DFT results

| Compound | Space group | Case | Method | Remark | Result | experiment |
|---|---|---|---|---|---|---|
| HfCuPbO₄ | No. 107 | - | PBEsol | - | DOS near EF (about ±0.2 eV) 0.117 states/eV per atom | - |
| LiPbSn | P63/mmc | - | PBE | doubtful | DOS near EF (about ±0.2 eV) 0.456 states/eV per atom | - |
| Mn₂₀Mo₃C₆ | No. 225 | - | PBE | - | highest spin moment of any atom 1.020 μB | - |
| Zr10CrSb5 | I422 | +2% uniaxial strain along [110] | r²SCAN | - | DOS near EF (about ±0.4 eV) 0.746 states/eV per atom | - |
| ZrCr2N3 | P-3m1 | on the lattice of ZrTi2N3 | optB86b-vdW | - | highest spin moment of any atom 2.517 μB | - |
| YKF₄ | No. 166 | - | PET-MAD-S 1.6 (machine-learned potential) | - | min. optical phonon freq. at Γ (imag. as negative) 91.97 cm^-1 | - |
| ordered CuIn₀.₅Al₀.₅O₂ | No. 164 | - | PBEsol | - | min. optical phonon freq. at Γ (imag. as negative) 45.50 cm^-1 | - |
| LaYV2O8 | I-4m2 | +2.25% shear strain between [110] and [001] | PBEsol | - | mean nearest-neighbour (NN) spacing 1.821 Å; minimum first-shell coordination distance d_min of O 1.707 Å; longest O bond length in the first coordination shell 1.719 Å | - |
| smithsonite (ZnCO₃) | - | ε_biax = +1.6% in the (0001) plane, all other strains zero | r²SCAN | - | hole effective mass mh* harmonically averaged over directions 1.718 m₀; ΔE vs. the undeformed cell 5.502 meV atom⁻¹; mean in-plane stress (negative in compression) 5.676 GPa | - |
| ordered PbZr₀.₅Hf₀.₅O₃ | No. 99 | - | SevenNet-l3i5 (machine-learned potential) | - | min. optical phonon freq. at Γ (imag. as negative) -48.34 cm^-1 | - |
| ordered Hf₀.₅Ti₀.₅O₂ | No. 31 | ε_biax = -3.6% in the (010) plane | PBEsol | - | calculated minimum direct band gap 3.953 eV | - |
| cubic LaAlO3 | Pm-3m | +1.6% biaxial strain in the (001) plane | r2SCAN+D4 | - | cell volume per atom 11.0 A^3/atom | unstrained LaAlO3 (Pm-3m): volume = 11.08 Å³/atom (diffraction) |
| ZrTi3Si2Ge2 | Pm | - | LAK | doubtful: it includes the strain energy of another functional's geometry | ΔHf -0.64 eV/atom | - |
| ZrPbNAs | No. 156 | - | rev-vdW-DF2 | - | DOS near EF (about ±0.2 eV) 0.412 states/eV per atom; ⟨vF⟩ 7.035 10⁵ m/s | - |
| VTiO₄ | No. 113 | -1.5% axial strain in the [110] direction | PBEsol | - | cell volume per atom 9.9 A^3/atom | - |
| Mo₂TaN₃ | No. 164 | 9 GPa | SCAN | - | calculated band gap 0.00 eV | - |
| ordered Zn₂Sn₀.₅Si₀.₅O₄ | No. 82 | ε_biax = -1% in the (110) plane | PET-OMat-S (machine-learned potential) | - | cell volume per atom 12.8 A^3/atom | - |
| ordered Ge₀.₂₅Si₀.₇₅O₂ | No. 5 | ε_biax = -2.4% in the (001) plane | r²SCAN | - | cell volume per atom 13.7 A^3/atom | - |
| Li2ZrTeO6 | R3 | - | PBE | - | CBM effective mass 0.78 m₀ | - |
| Sr₂K₅Sb₃ | No. 139 | - | PBE | - | ΔHf -0.62 eV/atom | - |
| ordered GaAs₀.₈Sb₀.₂ | No. 8 | +1.5% axial strain in the [010] direction | PBEsol | - | longest Sb bond length in the first coordination shell 2.628 Å; mean lateral strain ε_lat -0.372 % | - |
| GeSe | No. 63 | - | PET-OMat-S (machine-learned potential) | doubtful: it includes the strain energy of another functional's geometry | ΔHf -0.19 eV/atom | GeSe (Pnma): formation enthalpy = -0.26066 eV/atom (298.15 K) |
| WTeMoO₉ | No. 38 | - | PBE | - | lattice parameter a 3.821 Å; lattice parameter b 5.401 Å; lattice constant c 16.20 Å; density 5.479 g cm⁻³; mean nearest-neighbour (NN) spacing 1.907 Å | - |
| graphite (C) | P63/mmc | -1.6% biaxial strain in the (0001) plane | rev-vdW-DF2 | - | min. optical phonon freq. at Γ (imag. as negative) 47.74 cm^-1 | - |
| ordered Al₁.₅Ga₀.₅S₃ | No. 146 | - | LDA | - | CBM effective mass 0.72 m₀ | - |
| Cd4HgSe2Te3 | Imm2 | +1% biaxial strain in the (100) plane | PBEsol | - | longest Hg bond length in the first coordination shell 2.815 Å; ε⊥ (normal to the (100) plane) -0.940 % | - |
| AlBNP | No. 8 | - | r²SCAN | - | cell volume per atom 12.0 A^3/atom | - |
| hexagonal AlPdY | - | ε_biax = -3% in the (112̄0) plane | PBEsol | - | DOS near EF (about ±0.2 eV) 0.697 states/eV per atom | - |
| ordered Hf₀.₅Ti₀.₅SnS₄ | No. 12 | - | MACE-MPA-0+D3(BJ) (machine-learned potential) | - | Voigt–Reuss–Hill shear modulus 29.07 GPa; polycrystalline Young's modulus (Hill) 74.82 GPa; Poisson's ratio from the Hill-averaged bulk and shear moduli 0.287; polycrystalline longitudinal elastic wave velocity vl 4.622 km s⁻¹; transverse acoustic velocity vT in polycrystalline form 2.527 km s⁻¹; elastic Debye temperature θD 299.9 K | - |
| fluorite-type LaH₂ | No. 225 | - | PET-MAD-S 1.6 (machine-learned potential) | - | Voigt–Reuss–Hill shear modulus 36.15 GPa; polycrystalline Young's modulus (Hill) 87.30 GPa; elastic stiffness constant C11 84.48 GPa; elastic stiffness constant C12 32.35 GPa; elastic stiffness constant C44 45.02 GPa; Poisson's ratio from the Hill-averaged bulk and shear moduli 0.207 | - |
| ordered GaTe₀.₂₅Se₀.₇₅ | No. 156 | - | PBE+D3(BJ) | - | incompressibility 30 GPa | - |
| LuOI | No. 129 | ε_biax = +1% in the (001) plane | PBE+D3(BJ) | - | calculated band gap 3.27 eV | - |